Mo2 S1 Te3 [P3̄m1], -3% biaxial strain in the (0001) plane, other dimensions held
functional: BEEF-vdW
remark: doubtful: the gap is so narrow that the bands may be crossed or inverted
theoretical Eg (direct): 1.028 eV

Cu1 Ga1 Mg1 Pt1 [F4̄3m]
functional: DFT-HSE06
formation energy: -0.59 eV/atom

Mg4Zn3Ga [P4/mmm]
functional: DFT-r2SCAN
formation energy: -0.08 eV/atom

MgS [R3m]
functional: HISS
theoretical VBM–CBM gap: 5.13 eV

BrCl [Cmcm], -0.5% biaxial strain in the (100) plane
functional: HSE06+D3
remark: without LO-TO splitting
highest phonon wavenumber at q = 0 (without LO–TO splitting): 298 cm-1

B1 La1 N1 Ru1 [P4/nmm]
functional: DFT-PBEsol
theoretical VBM–CBM gap: 0.00 eV

Cd1 Ge1 Rb2 S4 [I4̄]
functional: MACE-MPA-0 (machine-learned potential)
remark: without LO-TO splitting
highest phonon wavenumber at q = 0 (without LO–TO splitting): 337 cm-1

Bi1 Hf2 N1 [P6₃/mmc]
functional: optB88-vdW
volume per atom: 18.0 Å3/atom

O4 Sc2 Sr1 [Pnma]
functional: DFT-PBEsol
ε(0): 19.9

Cu2 Rh1 Zn4 [I4/mmm]
functional: DFT-PBEsol
formation energy: -0.19 eV/atom

Ag2 Al1 Ca3 [P4/mmm]
functional: DFT (LDA)
formation energy: -0.30 eV/atom

Na2 Rb2 Te4 Ti1 [C222]
functional: AM05
theoretical Eg (direct): 1.323 eV

Hf1 Ru2 Sc2 [P3̄m1]
functional: DFT-HSE06
formation energy: -0.51 eV/atom

ZnInAlS4 [I-4], -3% biaxial strain in the (100) plane
functional: DFT-r2SCAN
theoretical VBM–CBM gap: 2.60 eV

Cl4 In2 Rb1 Tl1 [P2/m]
functional: DFT-r2SCAN
remark: without LO-TO splitting
highest phonon wavenumber at q = 0 (without LO–TO splitting): 148 cm-1

TaRu2In [Fm-3m], on the lattice of TaRu2Al
functional: DFT-r2SCAN
theoretical VBM–CBM gap: 0.00 eV

Mo1 Se1 Te1 [R3m]
functional: rev-vdW-DF2
electron band mass: 0.59 m₀

BaLa2SnO6 [R3], +1.5% uniaxial strain along [0001]
functional: DFT-r2SCAN
E_strained − E_unstrained: 0.792 meV atom⁻¹
tension-positive uniaxial stress: 1.017 GPa

Bi1 Br4 Sb3 Te4 [Cm]
functional: HSE06+D3(BJ)
volume per atom: 32.4 Å3/atom

Al7 Hf1 [Fm3̄m], on the lattice of HfGa7
functional: DFT-PBEsol
resistivity ρ at 300 K: 18.0 uOhm cm

Ge2 Hf2 S1 Se1 [P4mm]
functional: PET-OMAD-S (machine-learned potential)
minimum optical phonon frequency ω_min at the Γ point (imaginary modes negative): 87.21 cm-1

ZrTi2TaN4 [R3m]
functional: PET-OMAD-S (machine-learned potential)
remark: without LO-TO splitting
highest phonon wavenumber at q = 0 (without LO–TO splitting): 590 cm-1

Ba2 O4 V1 [I4/mmm], +1% biaxial strain in the (100) plane
functional: PBEsol+SOC
magnetization M: 0.11 μB/atom

Au1 I1 Rb2 [R3̄m]
functional: DFT-PBEsol
formation energy: -0.84 eV/atom

Cd4 Hg1 S1 Te4 [R3m]
functional: PET-MAD-S 1.6+D3(BJ) (machine-learned potential)
bulk modulus K: 43 GPa

Cu2 Ti3 [I4/mmm]
functional: PET-OMat-S (machine-learned potential)
formation energy: -0.09 eV/atom

In1 Ti3 [Pm3̄n]
functional: DFT-PBEsol
near-Fermi-level density of states (DOS, window half-width ≈ 0.2 eV): 1.288 states/eV per atom
VRH shear modulus G: 56.37 GPa
Hill Young's modulus EH: 145.9 GPa
elastic constant C11: 216.0 GPa
elastic constant C12: 68.91 GPa
elastic constant C44: 47.13 GPa

C1 Ga1 Zr2 [R3m]
functional: HISS
theoretical VBM–CBM gap: 0.00 eV

wurtzite ZnS [P63mc], +1% biaxial strain in the (10-10) plane
functional: DD-RSH-CAM
theoretical VBM–CBM gap: 3.87 eV
measured: unstrained ZnS (2H, P63mc): band gap 3.91 eV (2 K, gap at Gamma)

Rb2HgSiSe4 [I-42m], on the lattice of K2HgSiSe4
functional: DFT-PBEsol
minimum optical phonon frequency ω_min at the Γ point (imaginary modes negative): 36.75 cm-1

C1 Si1 [Cmmm], at 6 GPa
functional: GFN1-xTB (tight binding)
volume per atom: 14.6 Å3/atom
measured: C1 Si1 (R3m) at ambient pressure: volume 10.36 Å³/atom (diffraction)

Br6 Mg1 Mo1 [R3̄]
functional: DFT (LDA)
magnetization M: 0.25 μB/atom